PBEsol run on orthorhombic ScTaFe in #69, (1 1 0)-oriented surface, 6.8 Å thick layer (remark: doubtful) finished: workfunction = 3.86 eV
MACE-MPA-0 (machine-learned potential) run on rhombohedral BaSc2B2O7 in #155 finished: average volume per atom = 18.1 Å3/atom
PET-OMat-S (machine-learned potential) run on VMoCoNi3 in C2 finished: bulk modulus B = 214 GPa
HSE06@PBE run on rhombohedral Bi2Se3 in #166, two-dimensional crystal, thickness 1 layer finished: calculated energy band gap = 1.46 eV; vs measured: Bi2Se3 (tetradymite-type layered, R-3m): optical gap 0.52 eV (few layers, film, 6 layers, optical absorption)
AM05 run on orthorhombic ordered Sn0.25Ge0.75 in #42, As_Sn center, 1 of 8 replaced (remark: doubtful) finished: N(E) within ~0.4 eV of EF = 0.138 states/eV per atom
BLYP run on rhombohedral ScAlO3 in #161 (remark: doubtful: it includes the strain energy of another functional's geometry) finished: E_f = -3.35 eV/atom
PBE run on orthorhombic TiO2 in #62, Pd_Ti center, 1 of 8 replaced finished: a-axis lattice constant = 5.620 angstrom, length of lattice vector b = 3.751 angstrom, cell length c = 9.278 angstrom, average bond length at the dopant site (5 nearest neighbors) = 1.965 angstrom, volume change per atom = -4.447 %
PBEsol run on β-Si3N4 in P63/m, (0001) surface, 5.8 Å film finished: E_vac − E_CBM = 3.93 eV; vs measured: Si3N4 (amorphous): electron affinity 2.1 eV
LDA run on MgPbO2 in P4mm, sheet, 1 layer finished: cleavage energy Ecl = 0.27 J/m²
MACE-MPA-0 (machine-learned potential) run on rhombohedral Ti2CO in #166 finished: bulk modulus B = 213 GPa
Stillinger-Weber (force field) run on rhombohedral ordered CdS0.4Se0.2Te0.4 in #160 finished: average volume per atom = 28.8 Å3/atom
HSEsol run on InGaPAs in P3m1, (11-20) surface, 8.1 Å film finished: E_vac − E_CBM = 3.59 eV